Simulation summary

CuCsC2 (P4_2/mmc, no. 131) / HSE06 / atomic volume 28.8 Å3/atom
NbOBrI2 (C2/m, no. 12), pressurized to 4 GPa / rev-vdW-DF2 / atomic volume 25.6 Å3/atom
ordered Hf0.5Zr0.5C (P6_3/mmc, no. 194) / MACE-MPA-0 (machine-learned potential) / atomic volume 12.8 Å3/atom
Co3CuAl4 (P3m1) / r2SCAN+rVV10 / atomic volume 12.9 Å3/atom
ordered Ba0.5Sr0.5In (R3m, no. 160) / WC / atomic volume 36.9 Å3/atom
C6H12N2O8 (P-1, no. 2), pressurized to 2 GPa / PET-OMat-S+D3(BJ) (machine-learned potential) / atomic volume 7.9 Å3/atom; vs experimental value: C6H12N2O8 (P-1) at ambient pressure: volume = 8.99 Å³/atom (120 K, diffraction)
C2H5N3O3 (Cc, no. 9) / r2SCAN+D3(BJ) / atomic volume 8.1 Å3/atom; vs experimental value: volume = 8.42 Å³/atom (77 K, diffraction)
La4Cu4As3P (Imm2), at 6 GPa / PET-OMat-S (machine-learned potential) / atomic volume 20.0 Å3/atom
VNbO5 (P4/nmm, no. 129) / PBEsol / atomic volume 13.3 Å3/atom
beta-cesium tin bromide / PBEsol+D3 / atomic volume 37.4 Å3/atom
VZnCd2In3 (C2/m) / r²SCAN / atomic volume 21.0 Å3/atom
CoCu2O3 (Cmmm) / MACE-MPA-0 (machine-learned potential) (remark: not the ground state) / atomic volume 10.3 Å3/atom; vs experimental value: CoCu2O3 (Pmmn): volume = 9.98 Å³/atom (diffraction)
Hg2Sn2AsSb3 (C2) / PBEsol / atomic volume 32.7 Å3/atom
CaMgC2N4 (R-3m) / r²SCAN / atomic volume 12.6 Å3/atom
carbon dioxide (CO2) (P6_222, no. 180) / rev-vdW-DF2 / atomic volume 8.2 Å3/atom; vs experimental value: CO2 (Pa-3): volume = 14.82 Å³/atom (150 K, diffraction)
Al3B3Sb4As2 (P3m1, no. 156) / r²SCAN / atomic volume 21.8 Å3/atom
Cu3MoTi3 (R3m, no. 160), pressurized to 3 GPa / EAM (force field) / atomic volume 15.1 Å3/atom
Ni4PdIr3 (Pmm2, no. 25) / r²SCAN / atomic volume 12.6 Å3/atom
Ti4AlCN2 (P-6m2) / MACE-MPA-0 (machine-learned potential) / atomic volume 11.7 Å3/atom
ordered Si0.5Ge1.5N2O (P1, no. 1), under biaxial strain of +1.5% in the (001) plane / PBEsol / atomic volume 13.6 Å3/atom
Sc2S2Te (Immm, no. 71) / r²SCAN / atomic volume 25.2 Å3/atom
C7H10N2O2 (P-1) / PET-MAD-S 1.6+D3(BJ) (machine-learned potential) / atomic volume 8.3 Å3/atom; vs experimental value: volume = 8.66 Å³/atom (150 K, diffraction)
InLa6Se8 (Fm-3m, no. 225) / PET-OMat-S (machine-learned potential) / atomic volume 30.2 Å3/atom
ordered Mg0.5Hg0.5Te (Pmn2_1, no. 31) / PBEsol / atomic volume 33.9 Å3/atom